Computed values

barium aluminum oxide (BaAl$_2$O$_4$) (R-3)
functional: DFT (r2SCAN)
theoretical band gap: 4.01 eV
expt.: BaAl2O4 (P63): optical gap = 6.5 eV (roughly, at 10 K, by ultraviolet excitation spectroscopy, on a powder)

Be3SiB2 (P42/nmc)
functional: hybrid DFT (HSE06)
theoretical band gap: 0.42 eV

Cs$_{10}$MnGa$_9$O$_{20}$(OH)$_4$ (P1)
functional: hybrid DFT (HSE06)
theoretical band gap: 1.61 eV

Mn$_2$GaAl(AsO$_4$)$_4$ (C2)
functional: r2SCANh
theoretical band gap: 3.26 eV

cobalt zirconium selenide (Co$_2$ZrSe$_3$) (C2/m)
functional: r2SCAN+rVV10
theoretical band gap: 0.00 eV

manganese boride (Mn$_3$B) (Cmcm)
functional: DFT (r2SCAN)
theoretical band gap: 0.00 eV

sodium cadmium sulfide (Na$_2$Cd$_3$S$_6$) (P-4m2)
functional: hybrid DFT (HSE06)
theoretical band gap: 0.98 eV

SrCa3Ni2Ir2O12 (Pnn2)
functional: DFT (r2SCAN)
theoretical band gap: 0.68 eV

barium copper niobium oxide (BaCu$_3$NbO$_5$) (P-1)
functional: hybrid DFT (HSE06)
theoretical band gap: 2.05 eV

Ag$_4$Fe$_2$InAlO$_8$ (C2/m)
functional: hybrid DFT (HSE06)
theoretical band gap: 2.27 eV

ZrOS (P2$_1$3)
functional: hybrid DFT (HSE06)
theoretical band gap: 3.54 eV

CuInO (P4/nmm)
functional: DFT (r2SCAN)
theoretical band gap: 0.38 eV

scheelite ScVO$_4$
functional: hybrid DFT (HSE06)
theoretical band gap: 3.98 eV
expt.: ScVO4 (I41/amd): optical gap = 3.49 eV (77 K, lowest band of the luminescence excitation spectrum)

Zn3MnFe8S16 (P-421c)
functional: hybrid DFT (HSE06)
theoretical band gap: 1.87 eV

Mn11Pb2As6 (P-3m1)
functional: DFT (r2SCAN)
theoretical band gap: 0.00 eV

SrCu2O2 (I41/amd)
functional: hybrid DFT (HSE06)
theoretical band gap: 3.12 eV
expt.: band gap = 3.2 eV (p-type)

magnesium aluminum oxide (MgAl$_2$O$_4$) (C2/m)
functional: DFT (r2SCAN)
theoretical band gap: 3.47 eV

Zn$_{11}$Sn$_3$Ge$_4$Sb$_2$Te$_{10}$ (I-4m2)
functional: hybrid DFT (HSE06)
theoretical band gap: 0.27 eV

copper selenide (Cu$_2$Se$_3$) (Pbam), spin polarisation off
functional: r2SCAN+rVV10
theoretical band gap: 0.00 eV

Pr$_2$B$_4$O$_8$ICl (P1)
functional: r2SCAN+rVV10
remark: 4f levels left out
theoretical band gap: 3.06 eV

lanthanum molybdenum nitride (LaMoN$_3$) (P31c)
functional: DFT (r2SCAN)
theoretical band gap: 1.78 eV

nickel scandium oxide (NiSc$_2$O$_5$) (C2/m)
functional: r2SCAN+U
theoretical band gap: 1.32 eV

FeO(O$_2$) (Imma)
functional: hybrid DFT (HSE06)
theoretical band gap: 0.00 eV

KAlSiSe$_4$ (I222)
functional: hybrid DFT (HSE06)
theoretical band gap: 3.36 eV